Simulation summary

| Crystal | Space group | System | Functional | Remark | Result | experiment |
|---|---|---|---|---|---|---|
| orthorhombic Na2MnCl4 | Pbam, no. 55 | - | GGA-PBEsol | - | lattice constant a 6.885 Å; lattice constant b 11.75 Å; lattice constant c 3.806 Å | a = 6.93, b = 11.86, c = 3.86 Å (diffraction, on the paper's own axes) |
| rhombohedral GaSc3O6 | R3, no. 146 | - | GGA-PBE | doubtful: it includes the strain energy of another functional's geometry | formation energy -3.05 eV/atom | - |
| monoclinic NiBi2 | C2/m, no. 12 | (001) surface, d_slab = 5.5 Å | LDA | - | density of states within about 0.2 eV of the Fermi level 0.532 states/eV per atom | - |
| trigonal Be2YTaSi2 | P-3m1, no. 164 | (11-20) surface, d_slab = 7.4 Å | GGA-PBEsol | - | mean distance to the nearest neighbour 2.349 Å; distance between the film's outermost nuclei 5.870 Å; shortest distance between two atoms 2.146 Å | - |
| monoclinic ordered Cd0.5Hg0.25Zn0.25Te | C2, no. 5 | - | GGA-PBE | doubtful: the gap is so narrow that the bands may be inverted | hole mass (harmonic mean over directions) 0.075 m_e | - |
| β-BeO | - | (100) surface, d_slab = 11.5 Å | HSEsol | - | computed smallest direct gap 7.202 eV | bulk BeO (P63mc): band gap 10.6 eV |
| Zr3CN2 | Immm | (010) surface, 9.3 Å film | GGA-PBEsol | - | density of states within about 0.2 eV of the Fermi level 0.243 states/eV per atom | - |
| γ-GaSe | R3m, no. 160 | ultrathin sheet, 4 ML | PBE0@PBE | - | computed smallest direct gap 2.448 eV | GaSe (R3m): band gap 2.3 eV (film, doped, 3 layers, 77 K, Scanning tunnelling spectroscopy) |
| orthorhombic Rb2Pd3Se4 | Fddd, no. 70 | (010) surface, d_slab = 11.3 Å | GGA-PBE | - | work function 4.12 eV | - |
| β-Ti3Au | Pm-3n | Ag substituting for Au, 1 in 8 | LAK | doubtful: it includes the strain energy of another functional's geometry | substitution energy 1.82 eV | - |
| trigonal Co2NiSi6 | P-3m1, no. 164 | (10-10) surface, d_slab = 6.5 Å | LDA | - | surface energy 2.23 J/m2 | - |
| GeSi5N8 | Pm | neutral Si-on-N antisite (site 8 of 8), 28-atom cell | r²SCAN | - | net spin moment of the cell 1 μB; largest spin moment on one atom 0.258 μB | - |
| B1 RbBr | - | (110) surface, d_slab = 7.4 Å | PBE0@PBE | - | ionization potential 6.58 eV | - |
| trigonal YPdAl | P31m, no. 157 | - | GGA-PBE | - | density of states within about 0.4 eV of the Fermi level 0.664 states/eV per atom | - |
| L21 CrCo2Si | - | manganese substituting for chromium, 1 out of 8 | MACE-MPA-0 (machine-learned potential) | - | substitution energy -0.56 eV | - |
| monoclinic Ni2Al5 | C2/m, no. 12 | (100) surface, d_slab = 4.4 Å | GGA-PBEsol | - | mean distance to the nearest neighbour 2.383 Å; distance between the film's outermost nuclei 3.396 Å; shortest distance between two atoms 2.285 Å | - |
| rhombohedral ordered PbTe0.5S0.5 | R-3m, no. 166 | - | WC | doubtful: it includes the strain energy of another functional's geometry | formation energy -0.43 eV/atom | - |
| ordered AlSe0.5S0.5 | - | iodine substituting for selenium in a sheet, 1 out of 9 | LDA | doubtful: it includes the strain energy of another functional's geometry | substitution energy 1.28 eV | - |
| trigonal Zr6CN5 | P-3m1, no. 164 | neutral interstitial carbon, 36-atom cell, chemical potentials of the pure elements | LDA | doubtful: it includes the strain energy of another functional's geometry | formation energy 3.62 eV | - |
| cubic TlCl | Fm-3m, no. 225 | (001) surface, d_slab = 9.8 Å | GGA-PBE | - | surface energy 0.08 J/m2 | - |
| trirutile FeTa2O6 | - | (100) surface, d_slab = 4.8 Å | HSE06 | - | electron affinity 4.50 eV | - |
| rhombohedral InCu3O2 | R-3m, no. 166 | mercury substituting for indium, 1 out of 4 | GGA-PBEsol | - | lattice constant a 5.698 Å; lattice constant c 9.946 Å; mean distance from the doped site to its 2 nearest neighbours 2.805 Å | - |
| tetragonal NbNO | I41md, no. 109 | (110) surface, d_slab = 4.2 Å | GGA-PBE | - | ionization potential 5.55 eV | - |
| In2Ga2P3As | Amm2 | - | vdW-DF-cx | - | computed band gap 0.50 eV | - |